DFT results

Formula	Symmetry	System	experimental value	Theory	Remark	Result
tetragonal Sc5GeTe4	I4/m	-	-	DFT-PBEsol	-	cell volume per atom 23.6 A^3/atom
Ni5(TeO3)4Cl2	C2/c	-	-	r²SCAN+U+rVV10	-	D_calc 5.28 g/cm3; energy relative to competing phases 11 meV atom⁻¹
hexagonal HoMn6Sn4Ge2	P6/mmm	-	-	DFT-r2SCAN	-	G 57 GPa; Young's modulus (Y) 132 GPa
orthorhombic ordered Hf0.5Ti1.5Si	Fmm2	-	-	DFT-r2SCAN	-	minimum swap energy ΔE_swap over pairs of unlike atoms -0.02 eV
triclinic AgCuCdSiTeSe3	P1	-	-	r²SCAN+rVV10	-	magnetic moment per atom 0.00 Bohr magnetons per atom
cubic CoAl2	Fm-3m	-	-	DFT-r2SCAN	-	G 55 GPa; Young's modulus (Y) 145 GPa
rhombohedral Fe2Co2Al	R-3m	-	-	r²SCAN+rVV10	-	theoretical bandgap 0.00 eV
Tm2(CN2)3	C2/m	-	-	DFT-HSE06	4f levels left out	theoretical bandgap 3.58 eV
rhombohedral La2SnSb	R-3m	-	-	r²SCAN+rVV10	-	magnetic moment per atom 0.00 Bohr magnetons per atom
trigonal Sc6Sn2O	P-3m1	-	-	DFT-r2SCAN	-	G 49 GPa; Young's modulus (Y) 124 GPa
monoclinic LaIn15Te8Se16	Cm	-	-	HSEsol	-	magnetic moment per atom 0.00 Bohr magnetons per atom
Cd2Sn2Sb3P	C2	-	-	r²SCAN+rVV10	-	D_calc 5.59 g/cm3; energy relative to competing phases 17 meV atom⁻¹; cohesive energy per atom 2.73 eV/atom
Ti5TaN6	C2/m	dilute As solute	-	DFT-r2SCAN	-	ΔH_sol(As on N site) 3.52 eV; E_sol(As_N) at the solubility limit 4.40 eV; relaxation volume of As on the N site 14.7 Å^3
delafossite CuFeO2	R-3m	-	-	r²SCAN+U+rVV10	-	energy of the FM state above the lowest magnetic order (collinear or noncollinear) 11 meV per magnetic atom
cubic TiGe	Fm-3m	-	TiGe (orthorhombic, Pmm2): density 5.86 g/cm³	DFT-r2SCAN	-	D_calc 5.78 g/cm3; cohesive energy per atom 4.82 eV/atom; Fermi-level density of states 0.226 per eV per atom
orthorhombic RhW23N48	C222	-	-	DFT-r2SCAN	-	D_calc 5.58 g/cm3; energy relative to competing phases 245 meV atom⁻¹; cohesive energy per atom 6.02 eV/atom; Fermi-level density of states 0.12 per eV per atom
alpha-alumina	R-3c	O_{i} center	-	DFT-r2SCAN	-	interstitial oxygen binding energy -3.89 eV; lattice volume expansion due to a single oxygen interstitial 7.7 Å^3; Δμ_tot of the cell upon incorporation of a single O atom 0.00 μB
rhombohedral Ba3Ir2O9	R-3c	-	-	DFT-r2SCAN	-	elongation of the equilibrium morphology 1; Wulff shape flatness 1.265; dominant facet family's share of the equilibrium crystal shape (ECS) area 65 %; Wulff-averaged surface energy 0.56 J m⁻²; energy of formation for a particle 5 nanometres in size -1.843 eV/atom; sphericity of the equilibrium crystal shape 0.89
BaSiN2	Cmce	-	-	PBEsol ΔSCF, scaled to measurement	-	est. first 4f-to-5d transition energy of Ce(III) in absorption 3.33 eV
tetragonal Sc3Ge2	P4/mbm	(2 1 1) face	-	DFT-r2SCAN	on (211), next to Sc	NH3 dissociated-state energy with the fragments next to each other (r2SCAN meta-GGA) -3.14 eV
ThFe3Al2	Cmmm	-	-	DFT-r2SCAN	-	D_calc 7.58 g/cm3; energy relative to competing phases 32 meV atom⁻¹; cohesive energy per atom 4.75 eV/atom; Fermi-level density of states 0.71 per eV per atom
monoclinic Sr5Zn6As8	C2/m	-	-	DFT-r2SCAN	-	theoretical bandgap 0.25 eV
orthorhombic silicon monoselenide	Cmc2_1	-	-	the RPA on parting layers (on PBEsol's orbitals, with r²SCAN+D4's spacing and relaxation)	-	RPA exfoliation energy 15.2 meV/Å²
monoclinic Ag2CdSiTe3Se	Cm	(2 2 1) face	-	DFT-r2SCAN	-	γ_surf 0.29 J m⁻²
triclinic Ba8CdNi7F32	P1	-	-	r²SCAN+U	-	incompressibility 62 GPa
orthorhombic AgTe5	Cmcm	-	-	r²SCAN+rVV10	-	minimum swap energy ΔE_swap over pairs of unlike atoms 0.29 eV
orthorhombic Sc5Sb4Te	Immm	-	-	DFT-r2SCAN	-	cell volume per atom 25.4 A^3/atom
Ba3Hf2Se7	I4/mmm	-	-	DFT-r2SCAN	no self-trapped carrier was found	EST (electron) 0.00 eV; self-trapping energy EST of an electron polaron on a metal or metalloid atom 0.00 eV
Cd4Te3S	P-4m2	-	-	r²SCAN+rVV10	-	incompressibility 47 GPa
LiSc6Ir5	Immm	-	-	DFT-r2SCAN	-	G 71 GPa; Young's modulus (Y) 184 GPa
orthorhombic Na2CdS2	Ibam	-	-	DFT-r2SCAN	-	r2SCAN high-frequency relative permittivity 4.14
orthorhombic Sc5As2Se	Pnma	-	-	r²SCAN+rVV10	-	formation energy -1.29 eV/atom